Simulation summary

Crystal	Symmetry	Case	Functional	Result	experiment
rutile-type magnesium hydride	-	-	PBE+D3(BJ)	mean atomic volume 9.9 Å³/atom	volume 10.27 Å³/atom (diffraction)
cubic GeCoSi	No. 216	-	GGA-PBEsol	heat of formation -0.35 eV per atom	-
CaF2	Fm-3m	-2% biaxial strain in the (001) plane	PET-MAD-S 1.6 (machine-learned potential)	mean atomic volume 13.1 Å³/atom	unstrained CaF2 (Fm-3m): volume 13.59 Å³/atom (diffraction)
CsCl-type rhodium aluminide	-	-	AM05	mean atomic volume 13.1 Å³/atom	-